Simulation summary

When the (11-20) face of rhombohedral GaAlPSb (space group R3m) (thickness t = 6.3 Å) is calculated with DFT (LDA) (remark: doubtful: it includes the strain energy of another functional's geometry), the surface energy per unit area is 0.77 J/m². When monoclinic Ga2AlBN2As2 (space group Pm) is calculated with DFT-PBEsol, the electronic density of states near the Fermi level (within about 0.4 eV) is 0.101 states/eV per atom and the excess enthalpy over a mechanical mixture of P3m1 GaAlNAs and P3m1 GaBNAs is 46.41 meV/atom. When As_Sn (site 1 of 2) in trigonal GeSi2C2Sn (space group P3m1) (12.5% As-doped) is calculated with DFT-PBEsol, the electronic density of states near the Fermi level (within about 0.4 eV) is 0.158 states/eV per atom. When the (001) face of cubic MoGe (space group P213) (thickness t = 4.9 Å) is calculated with DFT-PBE, the E_vac − E_F is 4.38 eV. When a two-dimensional crystal of orthorhombic germanium monosulfide (space group Pnma) (layer count 1) is calculated with rev-vdW-DF2, the mean NN distance is 2.413 angstrom, the thickness between the outermost atoms is 2.590 angstrom, the lattice parameter a is 3.629 angstrom and the lattice parameter b is 4.423 angstrom. When the (001) face of osbornite (titanium nitride) (thickness t = 6.4 Å) is calculated with DFT-PBE, the surface energy per unit area is 1.22 J/m². We ran rSCAN on the (11-20) face of rhombohedral sodium bismuth fluoride (space group R-3m) (thickness t = 8.0 Å) (remark: doubtful: it includes the strain energy of another functional's geometry) and found that its surface energy per unit area is 0.26 J/m². When SiAs2O7 (space group P63/m) is calculated with DFT-PBEsol, the atomic volume is 13.1 Å³/atom. We ran DFT-PBE on the (111) surface of In (space group Fm-3m) (10.7 Å film) (remark: doubtful: it includes the strain energy of another functional's geometry) and found that its surface energy per unit area is 0.27 J/m². As measured, In (I4/mmm) has a mean surface energy of 0.63 J/m² (generally measured just below the melting point). We ran DFT-PBEsol on rhombohedral In3Al2P5 (space group R3m) and found that its atomic volume is 23.3 Å³/atom. We ran DFT-PBEsol on H_i⁰ in monoclinic ZrTi3O8 (space group Cm) (36-atom host supercell) and found that its largest host-atom relaxation distance is 0.314 angstrom. When Mg substituting for Si in Ge2SiC (space group P3m1) (1 in 9) is calculated with DFT-PBEsol, the substitution energy E_sub is 0.65 eV. We ran DFT-PBEsol on a film with its surfaces parallel to the (001) planes of chromium dioxide (approximately 7 Å thick, with S on the outermost O sites) and found that its mean NN distance is 1.876 angstrom, its thickness between the outermost atoms is 7.410 angstrom and its minimum distance d_min from a substitution site to any atom in the rest of the slab is 2.046 angstrom. We ran HSE06@PBE on Cd_Zn⁰ in trigonal CdHgZnTe3 (space group P3m1) (24-atom supercell, -2.4% in-plane biaxial strain, (0001)-oriented in the ordered crystal's frame) and found that its computed maximum bandgap in the neighbourhood of the Fermi energy is 0.941 eV and its computed E_LUMO − E_HOMO is 0.941 eV. When Sn_Zn⁰ (site 2 of 2) in rhombohedral Zn2HfSnO6 (space group R3) (pure-element reservoirs, 40-atom supercell) is calculated with DFT-PBE, the E_form is 1.89 eV. We ran DFT (r2SCAN) on the (100) surface of CoAuSi2 (space group Pmn21) (3.5 Å film) and found that its surface energy per unit area is 1.25 J/m². When a neutral O vacancy (site 4 of 8) in Ga3AlGeO8 (space group Cm) (26-atom cell, from the pure elements) is calculated with MACE-MPA-0 (machine-learned potential), the E_form is 4.49 eV. When tetragonal Ga4AlP5 (space group I-4m2) is calculated with MACE-MPA-0+D3(BJ) (machine-learned potential), the C44 is 53.22 GPa. We ran DFT-PBEsol on the (11-20) face of WC-type niobium nitride (space group P-6m2) (thickness t = 5.9 Å) and found that its E_vac − E_F is 4.09 eV. Experiment gives NbN (phase not stated) a work function of 3.92 eV. When a sheet of SnGeSe2 (space group Pmc21) (2 layers) is calculated with HSE06@PBE, the computed bandgap is 1.14 eV. We ran PET-OMat-S+D3(BJ) (machine-learned potential) on a two-dimensional crystal of monoclinic InAlS3 (space group Cm) (3 ML) and found that its cleaving energy is 0.34 J/m². When N_i⁰ in monoclinic SnGe3Si2N8 (space group Pm) (pure-element reservoirs, 28-atom supercell) is calculated with r2SCAN+D3(BJ)-ATM, the E_form is 4.37 eV. When CuPt-ordered InGaSb2 (space group R3m) is calculated with DFT-PBE, the lattice parameter a is 4.546 angstrom and the lattice parameter c is 22.31 angstrom. When the (0001) face of hexagonal lutetium (space group P63/mmc) (thickness t = 16.4 Å) is calculated with DFT-PBEsol, the computed bandgap is 0.00 eV. As measured, bulk Lu (P63/mmc) has a band gap of 0 eV (a metal, no gap). We ran DFT (LDA) on the (001) face of white tin (tin) (thickness t = 8.7 Å) (remark: doubtful) and found that its electronic density of states near the Fermi level (within about 0.2 eV) is 0.499 states/eV per atom. When rhombohedral nickel carbonate (space group R-3c) is calculated with DFT-PBE, the lattice parameter a is 4.637 angstrom and the lattice parameter c is 14.87 angstrom. As measured, it has a = 4.598, c = 14.723 Å (calcite type, 299 K, X-ray diffraction). When a film with its surfaces parallel to the (110) planes of aluminum nitride (approximately 11 Å thick, with Ga on the outermost Al sites) is calculated with DFT-PBEsol, the mean NN distance is 1.871 angstrom, the thickness between the outermost atoms is 9.375 angstrom and the minimum distance d_min from a substitution site to any atom in the rest of the slab is 1.830 angstrom. We ran DFT-PBE on orthorhombic CdZn3Se2STe (space group Cmm2) and found that its average bond length from S to its 4 closest atoms is 2.444 angstrom. We ran LAK on Va_Si⁰ (next to 6 Hf and 2 Si) in C49 hafnium disilicide (30-atom host supercell) and found that its electronic density of states near the Fermi level (within about 0.4 eV) is 0.210 states/eV per atom. We ran DFT (LDA) on a two-dimensional crystal of monoclinic Sn2Ge2SSe3 (space group Pm) (layer count 1) and found that its hole conductivity effective mass (directional harmonic mean) is 0.343 mₑ. When tetragonal Si5C4Ge (space group I-4) is calculated with DFT-PBE, the lattice parameter a is 7.272 angstrom, the lattice parameter c is 4.625 angstrom, the theoretical density is 3.546 g/cm3, the mean NN distance is 1.960 angstrom and the average bond length from Si to its 3 closest atoms is 1.939 angstrom. We ran optB88-vdW on monoclinic Sc3In2GaN6 (space group C2/m) (remark: doubtful) and found that its hole conductivity effective mass (directional harmonic mean) is 0.422 mₑ.